{"compound": "baddeleyite TiO2", "system": "at 7.5 GPa", "method": "LDA", "mean atomic volume [Å³ per atom]": 9.0, "expt.": "TiO2 (P21/c) at ambient pressure: volume 8.68 Å³/atom (diffraction)"}
{"compound": "Sb2S3", "system": "sheet", "method": "optB88-vdW", "electron affinity χ [eV]": 4.43}
{"compound": "CoNiTi2O6", "space_group": "R3", "system": "+1.2% uniaxial strain along [0001]", "method": "r²SCAN", "remark": "not the ground state", "calculated band gap [eV]": 1.41}
{"compound": "BaZrTe3", "space_group": "P63/mmc", "method": "r²SCAN", "remark": "doubtful: it includes the strain energy of another functional's geometry", "ΔHf [eV atom⁻¹]": -1.39}
{"compound": "MoWTe4", "system": "2D form, biaxial strain ε∥ = +1.5%", "method": "optB88-vdW", "electron affinity χ [eV]": 3.51}
{"compound": "Ge3SeTe2", "space_group": "C2/m, No. 12", "system": "at 4 GPa", "method": "r²SCAN", "a [Å]": 7.023, "b-axis lattice constant [Å]": 12.17, "length of lattice vector c [Å]": 7.012, "ρ_calc [g/cc]": 6.493, "mean nearest-neighbour (NN) spacing [Å]": 2.823, "shortest center-to-vertex distance in the Se coordination polyhedron [Å]": 2.794}
{"compound": "TiNb5", "space_group": "P2/m, No. 10", "method": "PBE", "mean atomic volume [Å³ per atom]": 18.0}
{"compound": "rock-salt TiN", "space_group": "Fm-3m, No. 225", "method": "PET-OMat-S (machine-learned potential)", "remark": "without LO-TO splitting", "highest-frequency Γ mode without LO–TO splitting [cm^-1]": 486}
{"compound": "Al2PSb", "space_group": "R3m, No. 160", "system": "under +3.6% shear between [1-100] and [11-20]", "method": "r²SCAN", "harmonic average of the effective mass of holes over crystal directions [m0]": 0.245, "energy relative to the unstrained structure [meV/atom]": 4.339, "shear stress σs [GPa]": 1.560}
{"compound": "4H-CdTe", "space_group": "P63mc", "method": "PBE0", "calculated direct gap Eg,dir [eV]": 2.277, "expt.": "CdTe (zincblende, F-43m): band gap 1.56 eV (300 K)"}
{"compound": "ZrVC2", "space_group": "C2/m", "system": "+0.8% uniaxial strain along [100]", "method": "r²SCAN", "maximum first-shell bond length around carbon [Å]": 2.337, "mean strain normal to the load axis [%]": -0.250}
{"compound": "2H-SnS2", "system": "+1.6% (0001) biaxial strain, out-of-plane dimension fixed", "method": "B3LYP", "calculated band gap [eV]": 2.34, "expt.": "SnS2 (P-3m1): band gap 2.28 eV (single crystal, p-type, halogen-free vapor transport, 5% excess sulfur)"}
{"compound": "CoFe3", "space_group": "P4/mmm, No. 123", "method": "LAK", "remark": "doubtful: it includes the strain energy of another functional's geometry", "ΔHf [eV atom⁻¹]": -0.12}
{"compound": "cubic perovskite SrNbO3", "space_group": "Pm-3m", "method": "PBEsol", "a [Å]": 4.019, "ρ_calc [g/cc]": 5.845, "mean nearest-neighbour (NN) spacing [Å]": 2.176, "d_min(Nb–any atom) [Å]": 2.010, "expt.": "a = 4.02 Å (cubic perovskite)"}
{"compound": "TiPd4AuZn2", "space_group": "R-3m, No. 166", "method": "PET-MAD-S 1.6 (machine-learned potential)", "mean atomic volume [Å³ per atom]": 15.1}
{"compound": "TiReB", "space_group": "Fmmm", "method": "PBE", "ρ_calc [g/cc]": 11.50, "mean nearest-neighbour (NN) spacing [Å]": 2.347, "a [Å]": 4.661, "b-axis lattice constant [Å]": 7.636, "length of lattice vector c [Å]": 7.950, "average Ti-site bond length (15 nearest neighbors) [Å]": 2.728}
{"compound": "HfTi3O8", "space_group": "C2/m, No. 12", "system": "+1.6% axial strain along [001] at fixed cross-section", "method": "PBE", "calculated band gap [eV]": 1.94}
{"compound": "AuGa3", "space_group": "Amm2, No. 38", "system": "+3% (001) biaxial strain", "method": "PBEsol", "maximum first-shell bond length around gallium [Å]": 3.165, "lattice strain Δd/d0 of the (001) planes [%]": -3.295}
{"compound": "WMoO6", "space_group": "P4mm, No. 99", "method": "PET-OMAD-S (machine-learned potential)", "wavenumber of the lowest-lying optical phonon at the Brillouin zone centre (negative if imaginary) [cm^-1]": -161.9}
{"compound": "CO2", "space_group": "C2/c, No. 15", "method": "PBE", "mean atomic volume [Å³ per atom]": 7.2, "expt.": "CO2 (Pa-3): volume 14.82 Å³/atom (150 K, diffraction)"}
{"compound": "NiSi", "space_group": "Pmmn", "system": "+1.5% biaxial strain in the (001) plane, other dimensions held", "method": "PBE", "calculated band gap [eV]": 0.00, "expt.": "unstrained NiSi (Pnma): band gap 0 eV (metallic, no gap)"}
{"compound": "alpha-NaS", "space_group": "P-62m, No. 189", "system": "at 0.5 GPa", "method": "HSE06@PBE", "calculated direct gap Eg,dir [eV]": 2.800}
{"compound": "Sn3STe2", "space_group": "P-3m1, No. 164", "system": "under uniaxial strain of -2% in the [0001] direction", "method": "PBEsol", "remark": "without LO-TO splitting", "highest-frequency Γ mode without LO–TO splitting [cm^-1]": 180}
{"compound": "W3MoSe8", "space_group": "P-6m2, No. 187", "system": "+3% axial strain along [11-20] at fixed cross-section", "method": "rev-vdW-DF2", "remark": "doubtful", "conduction-band effective mass [m0]": 0.82}
{"compound": "CdI2-type HfS2", "system": "+1% (0001) biaxial strain", "method": "PBE+D3(BJ)", "mean atomic volume [Å³ per atom]": 21.9}
{"compound": "MgCo6P4", "space_group": "P-6m2, No. 187", "method": "PBE", "a [Å]": 6.564, "length of lattice vector c [Å]": 3.356, "expt.": "a = 6.609, c = 3.38 Å (diffraction)"}
{"compound": "MoSeTe", "system": "2D form", "method": "r²SCAN", "remark": "doubtful", "VBM depth below vacuum [eV]": 5.74}
{"compound": "AuAg3", "space_group": "Pmmn, No. 59", "system": "under uniaxial strain of -1.2% in the [010] direction", "method": "PBEsol", "a [Å]": 2.849, "b-axis lattice constant [Å]": 9.318, "length of lattice vector c [Å]": 5.019, "ρ_calc [g/cc]": 12.98, "mean nearest-neighbour (NN) spacing [Å]": 2.849, "shortest center-to-vertex distance in the Ag coordination polyhedron [Å]": 2.849}
{"compound": "Ge2SSe", "space_group": "Pmc21", "system": "+1.5% biaxial strain in the (001) plane", "method": "r²SCAN", "calculated direct gap Eg,dir [eV]": 1.499, "expt.": "unstrained Ge2SSe (alloy, Pnma): smallest direct gap 1.38 eV (polarised absorption and photoreflectance)"}
{"compound": "Zn3As2", "space_group": "Pn-3m", "method": "SCAN", "density of electronic states g(E) within roughly 0.2 eV on either side of the Fermi level [states/eV per atom]": 0.148}
{"compound": "anatase-type ZrO2", "space_group": "I41/amd", "system": "-0.5% uniaxial strain along [001]", "method": "PBEsol", "mean strain normal to the load axis [%]": 0.162}
{"compound": "MgS", "space_group": "P3m1, No. 156", "method": "HSE06@PBE", "calculated band gap [eV]": 4.36}